At the DFT-PBEsol level, Ni2LaPbS6 (Fm-3m) shows a volume of 18.1 A^3/atom. At the PET-OMat-S+D3(BJ) (machine-learned potential) level, ordered Cd0.5Zn0.5O (P3m1) (+1.5% equibiaxial strain in (0001)) shows a volume of 14.5 A^3/atom. According to SevenNet-l3i5 (machine-learned potential), MoCrC (P3m1) has a volume of 11.4 A^3/atom. According to PET-OMAD-S (machine-learned potential), In2PAs (P3m1) has a volume of 26.8 A^3/atom. At the DFT-PBE level, ordered Hf0.75Zr0.25N (Imm2) (-1% [010] uniaxial strain) shows a volume of 11.7 A^3/atom. According to DFT-r2SCAN, SnTaRu2 (Fm-3m) has a volume of 16.0 A^3/atom. At the revPBE level, AlScLi2O4 (P-3m1) shows a volume of 11.7 A^3/atom. According to Stillinger-Weber (force field), ZnCd5S5Se (P2) (+1.5% [001] uniaxial strain) has a volume of 24.6 A^3/atom. At the rigid-ion Morse (force field) level, SnZrBa2O6 (P4/mmm) (+1.2% equibiaxial strain in (110)) shows a volume of 14.7 A^3/atom. According to rev-vdW-DF2, InB7N8 (Imm2) has a volume of 10.2 A^3/atom. According to DFT-r2SCAN, In2Ag2Au (Aea2) has a volume of 21.4 A^3/atom. At the DFT (LDA) level, InF3 (Pm-3m) (-1% equibiaxial strain in (110)) shows a volume of 17.2 A^3/atom. When unstrained InF3 (R-3c) is measured, the volume is 15.19 Å³/atom (diffraction). At the DFT-PBE level, Ti3CN2 (P-3m1) (+1.5% biaxial strain in the (0001) plane) shows a volume of 10.0 A^3/atom. According to DFT-PBEsol, ordered Ge0.75Si0.25 (R-3m) (+2% equibiaxial strain in (0001)) has a volume of 22.7 A^3/atom. At the DFT-PBEsol level, ZrPt2NiSi4 (Pm) (-2.4% uniaxial strain along [001]) shows a volume of 15.2 A^3/atom. According to DFT-PBE, WRb2I6 (Fm-3m) has a volume of 42.6 A^3/atom.